* CaIn₂SiO₆ in #9, P = 8 GPa: HSE06 calculated lowest direct bandgap 4.013 eV
* TlGaF₆ in #148: GW (G0W0 from HSE06) calculated lowest direct bandgap 6.872 eV
* diindium trioxide in #36, +1.5% equibiaxial strain in (001): TASK calculated lowest direct bandgap 2.648 eV [lab value: unstrained In2O3 (cubic, Ia-3): band gap = 2.8 eV (direct)]
* In₄GaSb₂As₃ in #8: HSE06 calculated lowest direct bandgap 0.193 eV
* Zr₃Ni₄Sb₂As₂ in #121: r2SCAN+rVV10 calculated lowest direct bandgap 1.026 eV
* CaAu₂GeS₂Se₂ in #5, -2.4% equibiaxial strain in (100): PBE0 calculated lowest direct bandgap 3.031 eV
* niobium oxydiiodide in #12: DD-r2SCANH calculated lowest direct bandgap 1.732 eV
* beta-TeO2 in Pbca, -1.5% biaxial strain in the (001) plane: HSE06+D3 calculated lowest direct bandgap 3.403 eV, strain energy 2.186 meV per atom, mean in-plane stress σ_∥ (positive = tensile) -1.288 GPa [lab value: unstrained TeO2 (Pbca): optical gap = 3.7 eV (optical absorption)]
* Cd₂Mg₃S₃Se₂ in #44, +0.8% equibiaxial strain in (010): BEEF-vdW calculated lowest direct bandgap 1.971 eV
* MgHg2Zn3Te6 in Pmm2: HLE17 calculated lowest direct bandgap 1.036 eV
* Sr₂CdZnO₂S₂ in #156: HSEsol calculated lowest direct bandgap 3.180 eV, directionally averaged hole effective mass (harmonic mean) 0.578 m0, modulus of rigidity (Hill average) 31.17 GPa, Young's modulus (Voigt–Reuss–Hill average) 81.45 GPa, stiffness matrix element C11 118.1 GPa, stiffness matrix element C12 54.38 GPa
* Mg₃WN₄ in #12: HSE06 calculated lowest direct bandgap 3.726 eV, directionally averaged hole effective mass (harmonic mean) 0.784 m0
* Cs₂ZnCdAs₂ in #115: M06-SX calculated lowest direct bandgap 0.641 eV
* 2H-tungsten(IV) sulfide, +3.6% shear deformation between [112̄0] and [11̄00]: HSE06+D3 calculated lowest direct bandgap 2.383 eV, strain energy 7.575 meV per atom, τ 3.739 GPa [lab value: WS2 (P63/mmc): smallest direct gap = 1.97 eV (roughly, as the A exciton's energy, at an unstated temperature, by spectroscopic ellipsometry, on exfoliated multilayer flakes)]
* calcium thioaluminate in #87: HSE06 calculated lowest direct bandgap 4.613 eV [lab value: CaAl2S4 (Fddd): band gap = 4.83 eV (single crystal, 13 K, optical absorption)]
* C₁₆H₁₂N₈Se₂ in #2, P = 1.5 GPa: mBJ calculated lowest direct bandgap 2.393 eV